Computed values

hybrid DFT (HSE06) run on Cd6SeS2Te3 (space group P31m) finished: theoretical bandgap energy = 1.00 eV
GW (G₀W₀@PBE) run on cubic perovskite PbSnO3 finished: theoretical bandgap energy = 3.08 eV [measured: PbSnO3 (Fd-3m): band gap = 2.8 eV (powder, UV-vis diffuse reflectance)]
DFT-LDA run on Au3AsS3 (space group R3c), using the Ag3AsS3 cell parameters finished: theoretical bandgap energy = 1.19 eV
rev-vdW-DF2 run on Hf4SSe7 (space group P3m1) finished: theoretical bandgap energy = 0.32 eV
HSE06@PBE run on Ta2O5 (space group I4/mmm) finished: theoretical bandgap energy = 3.46 eV [measured: Ta2O5 (phase not stated): band gap = 4.2 eV (300 K)]
DFT (PBE) run on MgSn2O5 (space group Cmcm) finished: theoretical bandgap energy = 2.02 eV
vdW-DF-C09 run on LuAu2In (space group Fm-3m) finished: theoretical bandgap energy = 0.00 eV
LDA (VWN) run on Au4InBi (space group R3), uniaxial [0001] strain of -3% finished: theoretical bandgap energy = 0.00 eV
DFT (PBEsol) run on Cu3PS4 (space group Pmn21) finished: theoretical bandgap energy = 1.04 eV
DFT (PBEsol) run on MnCoPt6 (space group P4mm), +0.5% uniaxial strain along [100] finished: theoretical bandgap energy = 0.00 eV
HSEsol run on Cu2O (space group Pn-3m), uniaxial [001] strain of -1.5% finished: theoretical bandgap energy = 1.87 eV [measured: unstrained Cu2O (Pn-3m): band gap = 2.17 eV (300 K, direct)]
DFT-LDA run on WSTe (space group P6_3mc) finished: theoretical bandgap energy = 0.46 eV
DFT (PBE) run on ZrTiN2 (space group P4/mmm), P = 6 GPa finished: theoretical bandgap energy = 0.00 eV
DFT (PBE) run on cubic double perovskite Cs2NaBiI6, (111) plane strained biaxially by +1.5%, remaining dimensions unchanged finished: theoretical bandgap energy = 2.09 eV
PBE0 run on 15R-ZnS finished: theoretical bandgap energy = 4.18 eV [measured: ZnS (sphalerite, F-43m): band gap = 3.6 eV (at Γ)]
DFT (PBE) run on hcp Cd, P = 6 GPa finished: theoretical bandgap energy = 0.00 eV [measured: Cd (P63/mmc) at ambient pressure: band gap = 0 eV (a metal, no gap)]
SCAN run on AgIn2 (space group C2/m) finished: theoretical bandgap energy = 0.00 eV [measured: AgIn2 (C16, I4/mcm): band gap = 0 eV (a metal, no gap)]
DFT (r2SCAN) run on Pt6GeSi2 (space group P-62m), under biaxial strain of +2% in the (0001) plane finished: theoretical bandgap energy = 0.00 eV
r2SCAN+D3(BJ) run on CaCdGe (space group P-62m), using the CaCdPb cell parameters finished: theoretical bandgap energy = 0.00 eV
hybrid DFT (HSE06) run on sphalerite-type CdTe, uniaxial strain ∥ [111]: +2.4%, transverse dimensions constant finished: theoretical bandgap energy = 1.16 eV [measured: unstrained CdTe (F-43m): band gap = 1.5 eV (bulk)]
PBE+D3(BJ) run on TaWS4 (space group P2/m) finished: theoretical bandgap energy = 0.00 eV
DFT (r2SCAN) run on Cd3ZnSe2Te2 (space group Cm), uniaxial [001] strain of -1% finished: theoretical bandgap energy = 0.99 eV
hybrid DFT (HSE06) run on GeSiO4 (space group P2_1), under biaxial strain of -3.6% in the (100) plane finished: theoretical bandgap energy = 5.78 eV
hybrid DFT (HSE06) run on MoSe2, 2D sheet, both in-plane lattice constants changed by +3% finished: theoretical bandgap energy = 0.00 eV
DFT (r2SCAN) run on Al4AsPTe3 (space group P-6m2) finished: theoretical bandgap energy = 0.00 eV
PBE0@PBE run on K2TaSbO6 (space group P4/mmm) finished: theoretical bandgap energy = 3.10 eV
DFT (r2SCAN) run on TiTaAl4 (space group Amm2), uniaxial [010] strain of -1% finished: theoretical bandgap energy = 0.00 eV
HSEsol run on NdLaI4, 2D sheet finished: theoretical bandgap energy = 0.00 eV
PBEsol+D3(BJ) run on KLaZr2O6 (space group I-42m) finished: theoretical bandgap energy = 3.82 eV
DFT (PBE) run on ZnSiTe3 (space group R3c) finished: theoretical bandgap energy = 0.00 eV
DFT (r2SCAN) run on NbMoRuCo (space group Pmmm) finished: theoretical bandgap energy = 0.00 eV
RPBE run on Ba2ZrSnO6 (space group Fm-3m), uniaxial [111] strain of -1.5% finished: theoretical bandgap energy = 3.81 eV [measured: unstrained BaZr0.5Sn0.5O3 (alloy, Pm-3m): band gap = 4.2 eV (UV-vis diffuse reflectance at room temperature)]